Calculated properties

formula & space group & case & functional & remark & result & experimental value \\
\hline
triclinic PbThF8 & No. 2 & - & r2SCAN+rVV10 & - & enthalpy of formation -3.28 eV per atom & - \\
monoclinic Rh2GeTe & No. 14 & - & DFT-PBEsol & - & net magnetization 0.00 μB per atom & - \\
trigonal Zr2Nb2Tl2C3 & No. 164 & - & r2SCAN+rVV10 & - & net magnetization 0.00 μB per atom & - \\
tetragonal ThGeTe & No. 139 & - & r2SCAN+rVV10 & - & crystallographic density D_x 8.83 g cm⁻³; cohesive energy (E_coh) 5.48 eV per atom; total density of states (TDOS) at E_F 0.197 per eV per atom & ThGeTe (tetragonal): density 8.97 g/cm³ (powder, X-ray density) \\
hexagonal TiSi2N4 (0001) surface & No. 194 & - & r2SCAN+rVV10 & - & γ_surf 0.22 J/m² & - \\
cubic RbCdAlF6 & No. 216 & - & DFT-r2SCAN & - & net magnetization 0.00 μB per atom & - \\
rhombohedral Li2Ce4N4Se3 & No. 160 & - & DFT-HSE06 & - & calculated direct gap E_g^dir 1.99 eV & - \\
TiN deposited on a bilayer of 2.9-nm-thick HfO2 atop 0.4-nm-thick SiO2, with 2 Pt incorporated in the contact plane and 1 Al and 1 Y in the capping plane & - & - & our DFT code (LDA) & - & threshold voltage V_th 0.903 V; log₁₀(J_gate) -13.3 A/cm²; channel sheet charge density 0.000319 10¹²/cm²; EWF 5.11 eV; work of separation 7.60 J/m² & - \\
CsTaNbS4 & Cmm2 & (010) surface, another cut & DFT-r2SCAN & - & γ_surf 0.61 J/m² & - \\
orthorhombic La2Pt2InSnGe2 (001) surface & No. 71 & - & the study of adsorption in BEEF-vdW (on RPBE's structures) & - & BEEF-vdW error estimate for E_ads(H) 0.12 eV & - \\
0.6 µm GeSi film with a doping density of 1 × 10^15 cm^-3 & - & - & VASP (mBJ) & - & breakdown voltage (BV) 19.6 V; electron drift velocity at the breakdown field 0.788 10⁷ cm/s; field at which the hole ionization coefficient β equals 10⁴ cm⁻¹ 0.316 MV/cm & - \\
hexagonal Sc2Pt & No. 189 & - & DFT-r2SCAN & - & average volume per atom 20.4 Å³/atom & Sc2Pt (Pnma): volume 20.24 Å³/atom (diffraction) \\
cubic Y2MgSe4 & No. 227 & - & DFT-r2SCAN & - & crystallographic density D_x 4.38 g cm⁻³; decomposition energy (negative if stable) 2 meV atom⁻¹; cohesive energy (E_coh) 4.86 eV per atom & - \\
orthorhombic Na2MoO4 & No. 63 & - & r2SCAN+U & - & crystallographic density D_x 3.29 g cm⁻³; decomposition energy (negative if stable) 38 meV atom⁻¹ & Na2MoO4 (cubic, H1_1 type, Fd-3m): density 3.6 g/cm³ \\
cubic Cs2ThCl6 & No. 225 & - & PBE0 & - & PBE0 band gap 7.15 eV & - \\
tetragonal K2MgAs2O7 & No. 113 & - & a hybrid's calculation of manganese's light (HSE06 ΔSCF on r2SCAN+U's structure, scaled to measurement) & - & E_em(Mn²⁺) 2.09 eV & - \\
Na3LuCl6 & P21/c & - & DFT-HSE06 & - & calculated band-gap energy 6.78 eV & - \\
Cs2SnO3 & Cmcm & - & vdW-DF-cx & - & enthalpy of formation -1.72 eV per atom & - \\
Au in a dilute Cu–Au alloy at 410 °C and −1.5 GPa & - & - & PBEsol barriers and modes in the five-frequency model & positive pressure is hydrostatic tension & log10 of the solute diffusion coefficient in cm²/s -17.40 & - \\
hexagonal Ti5Sn3 (0001) surface & No. 193 & - & RPBE & - & E_ad of H using RPBE -1.19 eV; E_ad of O using RPBE -3.17 eV; RPBE adsorption energy difference E_ads(H) − E_ads(O) 1.99 eV & - \\
rhombohedral Hf9Pb2C8 & No. 166 & - & r2SCAN+rVV10 & - & crystallographic density D_x 12.61 g cm⁻³; decomposition energy (negative if stable) 36 meV atom⁻¹; cohesive energy (E_coh) 7.70 eV per atom; total density of states (TDOS) at E_F 0.39 per eV per atom & - \\
orthorhombic NaNbMoO6 & No. 46 & ion: Na, by: vacancy & the learned potential PET-MAD (on structures that it relaxed and DFT didn't) & - & vacancy-mediated Na migration barrier (MLIP) 0.25 eV; MLIP migration energy for three-dimensional vacancy-mediated Na diffusion 0.39 eV & - \\
hexagonal CsZr2Te3 (0001) surface & No. 187 & - & DFT-r2SCAN & - & work function 1.83 eV & - \\
ZrAl4 & Cmmm & - & DFT-r2SCAN & - & net magnetization 0.00 μB per atom & - \\
half-Heusler NbIrGe & - & - & DFT-r2SCAN & - & enthalpy of formation -0.73 eV per atom & - \\
trigonal Cs3Ir2Br9 & No. 164 & - & DFT-HSE06 & - & calculated band-gap energy 1.82 eV & - \\
thortveitite-type In2Ge2O7 & C2/m & ion: Cu, by: interstitial, directions: 1 & r2SCAN (on a learned potential's structures, which DFT didn't relax again where its forces were small, with any size correction from that potential's own relaxations) & - & Cu interstitial migration barrier 0.47 eV & - \\
triclinic Ba5Al9H & No. 1 & treated as non-magnetic & DFT-r2SCAN & - & enthalpy of formation -0.26 eV per atom & - \\
TiN: the TiN(001) surface with 3 Al added and 1 N removed, structure dfc52c & - & - & DFT-r2SCAN & - & E − E_initial 0.34 eV & - \\
orthorhombic LaNiGe2 (131) surface & No. 63 & - & learned potential, on a structure that it relaxed and DFT didn't & - & E_ads(H) (MLIP relaxation and energy) -0.10 eV; adsorption energy E_ads of CH3 (structure optimized and energy computed with a machine-learning interatomic potential) 0.53 eV; adsorption energy difference E_ads(H) − E_ads(CH3) from MLIP relaxations -0.63 eV & - \\
Ge2TeS3 & C2 & - & r2SCAN+rVV10 & - & enthalpy of formation -0.28 eV per atom & - \\
tetragonal TiSnO4 & No. 109 & - & DFT-HSE06 & - & calculated direct gap E_g^dir 3.44 eV & - \\